CuInMo2O8 (C2/c)
functional: GW (G0W0@r²SCAN)
theoretical E_gap: 0.71 eV

stannite Cu₂CdSnS₄
functional: GW (G0W0@HSE06)
theoretical E_gap: 1.33 eV
experimental value: band gap = 1.38 eV

PaNpO4 (R-3m)
functional: HSE
theoretical E_gap: 1.36 eV

AgSc(SeO₄)₂ (No. 12)
functional: GW (G0W0@r²SCAN)
theoretical E_gap: 5.35 eV